Simulation summary

- rutile magnesium fluoride, pressurized to 10 GPa: DFT (r2SCAN) m.p. 1998 K [observed: MgF2 (sellaite, P42/mnm) at ambient pressure: melting point = 1263 °C]
- ordered Mn3Ge0.5Si0.5 in P4/mmm, in the unit cell of Ru6GeSi: DFT (PBE) computed energy band gap 0.0 eV
- In2GaAl3N6 in P3m1, pressurized to 2.5 GPa: DFT (PBE) hole effective mass (harmonic mean over directions) 0.669 m_e
- AlIn3NSb3 in R3m, (0001) in-plane biaxial strain of +1.2%: DFT (PBEsol) V/N 27 A^3/atom
- Mg3ZnO4 in Pm-3m, +2.4% uniaxial strain along [111]: DFT (PBEsol) lowest optical phonon frequency at Γ (imaginary shown as negative) 176.3 cm-1, mean clamped-ion dielectric constant 3.750, n_∞ (orientational average) 1.937, extraordinary minus ordinary refractive index 0.016
- ordered ZnSe0.25Te0.75 in I-42m: Stillinger-Weber (force field) bulk modulus B 65 GPa
- In6P5As in P3m1: DFT (PBE) hole effective mass (harmonic mean over directions) 0.109 m_e
- nickel monoxide in R-3m: DFT (LDA) elastic tensor component C44 109.6 GPa, largest atomic spin magnetic moment 1.199 μ_B, Hill-averaged Poisson ratio 0.364, longitudinal acoustic velocity (polycrystalline average) 6.922 km/s, aggregate shear-wave velocity V_S 3.200 km/s, Debye temperature from elastic constants 528.0 K [observed: ordered moment = 2 μB (rhombohedral, for Ni, neutron diffraction), Poisson's ratio = 0.28 (single crystal, 298 K, Voigt-Reuss-Hill average of measured pseudocubic elastic constants), longitudinal speed of sound = 6.58 km/s (trigonal, single crystal, 296 K, Hill average from single-crystal constants, ultrasonic pulse), transverse speed of sound = 3.614 km/s (trigonal, single crystal, 300 K, Hill average from single-crystal constants, ultrasonic pulse), Debye temperature = 571.8 K (trigonal, single crystal, 300 K, from elastic constants, ultrasonic pulse)]
- α-PbO2-type SnO2 in Pbcn: DFT (PBEsol) (remark: without LO-TO splitting) highest optical phonon frequency at Γ 713 cm-1 [observed: SnO2 (P42/mnm): highest zone-centre phonon = 781 cm⁻¹ (Raman)]
- ordered Sn0.75Ge0.25O2 in C2/m, (010) in-plane biaxial strain of +4.5%: DFT (PBEsol) maximum first-shell Sn–neighbour separation r_max 2.189 angstrom, ε_zz (z normal to the (010) plane) -2.553 %
- Sc2InGaO6 in P-3m1: DFT (PBE) heat of formation -2.5 eV/atom
- ordered Ge0.5Si0.5O2 in Cmmm, -2% uniaxial strain parallel to [100]: DFT (LDA) energy difference ΔE with respect to the unstrained lattice 6.070 meV atom⁻¹, σ_uniaxial (tensile > 0) -11.35 GPa
- δ′-NbN in P63/mmc, +1.6% biaxial strain in the (0001) plane: DFT (PBEsol) (remark: without LO-TO splitting) highest optical phonon frequency at Γ 646 cm-1
- Ca2TaO4 in Cmce: DFT (LDA) heat of formation -3.4 eV/atom
- bismuth(III) arsenate in I-4: hybrid DFT (HSE06) computed energy band gap 4.6 eV
- GaSBr in Pmmn, -3.6% uniaxial strain parallel to [010]: PBE+D3(BJ) computed minimum direct energy gap 1.299 eV
- Mn6IrNiN2 in P4/mmm, pressurized to 2.5 GPa: DFT (LDA) relative volume change -0.732 %
- corundum-type Ti2O3 in R-3c, +1.5% uniaxial strain along [0001]: rVV10 (remark: doubtful) density of states within about 0.2 eV of the Fermi energy 0.487 states/eV per atom
- CrMo3N4 in P63mc, at 5 GPa: DFT (PBEsol) density of states within about 0.4 eV of the Fermi energy 0.464 states/eV per atom
- cubic germanium monotelluride: revTPSS computed minimum direct energy gap 0.327 eV
- beta-cobalt: DFT (PBEsol) density of states within about 0.2 eV of the Fermi energy 1.116 states/eV per atom, mean Fermi velocity ⟨v_F⟩ 3.887 10⁵ m/s, spin polarization P close to the Fermi level -73.30 %, modulus of rigidity (Hill average) 121.3 GPa, polycrystalline Young's modulus (Hill) 312.8 GPa, elastic tensor component C11 346.3 GPa [observed: Young's modulus = 199.7 GPa (β (fcc), 298 K), C11 = 225 GPa (298 K); Co (P63/mmc): shear modulus = 78 GPa]
- Heusler LiNi2Sn, in the unit cell of MnNi2Sn: DFT (PBEsol) computed energy band gap 0.0 eV
- MoSe2, sheet: PET-MAD-S 1.6 (machine-learned potential) (remark: without LO-TO splitting) highest optical phonon frequency at Γ 351 cm-1
- ordered SnS1.75Se0.25 in Pm: PET-OMAD-S+D3(BJ) (machine-learned potential) heat of formation -0.6 eV/atom